{"compound": "Zr2CrN", "space_group": "P63/mmc, #194", "method": "DFT (PBEsol)", "volume [Å³/atom]": 15.1}
{"compound": "zirconium oxide", "space_group": "P42/nmc, #137", "system": "under an applied pressure of 8 GPa", "method": "PET-MAD-S 1.6 (machine-learned potential)", "lowest optical phonon at the zone centre (negative if imaginary) [cm⁻¹]": 132.1}
{"compound": "Pb3Ga8", "space_group": "Immm, #71", "method": "DFT (r2SCAN)", "energy of formation [eV/atom]": 0.06}
{"compound": "GeSiO4", "space_group": "F-43m, #216", "system": "under an applied pressure of 5 GPa", "method": "rigid-ion Morse (force field)", "remark": "without LO-TO splitting", "top optical phonon [cm-1]": 1178}
{"compound": "aluminium thiophosphate", "space_group": "P-42c, #112", "system": "biaxially strained by +1.6% in the (001) plane", "method": "PET-MAD-S 1.6+D3(BJ) (machine-learned potential)", "volume [Å³/atom]": 24.4, "measured": "unstrained AlPS4 (P222): volume 23.99 Å³/atom (diffraction)"}
{"compound": "KYS2", "space_group": "R-3m, #166", "system": "biaxially strained by +1.5% in the (0001) plane", "method": "DFT (PBE)", "lowest optical phonon at the zone centre (negative if imaginary) [cm⁻¹]": 96.95, "mean electronic relative permittivity": 4.735, "long-wavelength refractive index (mean over directions)": 2.176, "birefringence (extraordinary less ordinary index)": -0.292}
{"compound": "lead hafnium oxide", "space_group": "Cm, #8", "method": "DFT (PBE)", "hole mass (harmonic mean over directions) [m_e]": 0.859}
{"compound": "hafnium dioxide", "space_group": "C2/m, #12", "system": "biaxially strained by +1.6% in the (100) plane", "method": "DFT (r2SCAN)", "remark": "doubtful", "hole mass (harmonic mean over directions) [m_e]": 4.378, "energy relative to the unstrained cell [meV/atom]": 6.328}
{"compound": "BeSrF4", "space_group": "Pmmn", "method": "SevenNet-l3i5 (machine-learned potential)", "remark": "doubtful: it includes the strain energy of another functional's geometry", "energy of formation [eV/atom]": -3.63}
{"compound": "niobium(III) nitride", "space_group": "Fm-3m, #225", "method": "DFT (PBEsol)", "elastic constant C44 [GPa]": 86.38, "Poisson's ratio (Hill average)": 0.309, "longitudinal speed of sound in a polycrystal [km/s]": 7.932, "transverse speed of sound in a polycrystal [km/s]": 4.170, "elastic Debye temperature [K]": 635.2, "measured": "C44 117 GPa (295 K, neutron scattering), Poisson's ratio 0.26 (sound velocity), Debye temperature 363 K (calorimetric, heat capacity); NbN (hexagonal epsilon-NbN, P63/mmc): longitudinal speed of sound 8.77 km/s (ceramic, 300 K, ultrasonic interferometry), transverse speed of sound 4.91 km/s (ceramic, 300 K, ultrasonic interferometry)"}
{"compound": "Mn2MoO6", "space_group": "P42/mnm, #136", "method": "PBE+U", "energy of formation [eV/atom]": -1.98}
{"compound": "In4Te2SeS", "space_group": "P3m1, #156", "system": "P3m1 atomic arrangement with 12% mixed pairs", "method": "PBE+D4", "remark": "doubtful: it includes the strain energy of another functional's geometry", "energy of formation [eV/atom]": -0.37}
{"compound": "TiWN2", "space_group": "P-6m2", "system": "at 2 GPa", "method": "DFT (r2SCAN)", "density of states within about 0.2 eV of the Fermi level [states/eV per atom]": 0.422, "mean Fermi velocity [10⁵ m/s]": 2.484}
{"compound": "bcc elemental iron", "system": "under uniaxial strain of +2.4% in the [001] direction, other dimensions fixed", "method": "PET-OMat-S (machine-learned potential)", "energy relative to the unstrained cell [meV/atom]": 3.894, "uniaxial stress, positive in tension [GPa]": 4.484}
{"compound": "β-tridymite silicon(IV) oxide", "space_group": "P63/mmc, #194", "method": "PET-MAD-S 1.6 (machine-learned potential)", "volume [Å³/atom]": 16.9, "measured": "volume 15.23 Å³/atom (diffraction)"}
{"compound": "PtPd4RuSi3", "space_group": "Pm, #6", "method": "WC", "density of states within about 0.2 eV of the Fermi level [states/eV per atom]": 0.392}
{"compound": "potassium tetrafluorocuprate(II)", "space_group": "C2/m, #12", "system": "using the K2AgF4 cell parameters", "method": "DFT (PBE)", "largest spin moment on one atom [μB]": 0.686}
{"compound": "HfFe", "space_group": "P-6m2, #187", "method": "DFT (LDA)", "density of states within about 0.4 eV of the Fermi level [states/eV per atom]": 1.096, "largest spin moment on one atom [μB]": 1.114}
{"compound": "Sn5Si3C4", "space_group": "Pm", "method": "DFT (LDA)", "density of states within about 0.4 eV of the Fermi level [states/eV per atom]": 0.116}
{"compound": "CdZnHf4O10", "space_group": "Amm2, #38", "method": "DFT (r2SCAN)", "density [g/cm³]": 7.935, "mean distance to the nearest neighbour [Å]": 2.020, "lattice constant a [Å]": 10.72, "lattice constant b [Å]": 3.938, "lattice constant c [Å]": 10.42, "mean distance from the Hf site to its 6 nearest neighbours [Å]": 2.087}
{"compound": "Cs3P", "space_group": "Fm-3m, #225", "system": "under an applied pressure of 2 GPa", "method": "SevenNet-l3i5 (machine-learned potential)", "bulk modulus [GPa]": 24}
{"compound": "15R-zinc(II) sulfide", "method": "DFT (r2SCAN)", "calculated band gap [eV]": 2.73, "measured": "ZnS (phase not stated): band gap 3.6 eV (300 K)"}
{"compound": "MgCoO2", "space_group": "P3m1, #156", "system": "using the MgMnO2 cell parameters", "method": "DFT (PBE)", "shear modulus (Hill average) [GPa]": 42.97, "Young's modulus (Hill average) [GPa]": 111.4, "elastic constant C11 [GPa]": 156.9, "elastic constant C12 [GPa]": 67.31, "elastic constant C13 [GPa]": 54.13, "elastic constant C33 [GPa]": 154.7}
{"compound": "LiAg3Cl4", "space_group": "P-43m, #215", "system": "biaxially strained by -2% in the (001) plane", "method": "CHGNet 0.3.0 (machine-learned potential)", "energy relative to the unstrained cell [meV/atom]": -0.065, "mean in-plane stress, positive in tension [GPa]": -0.004}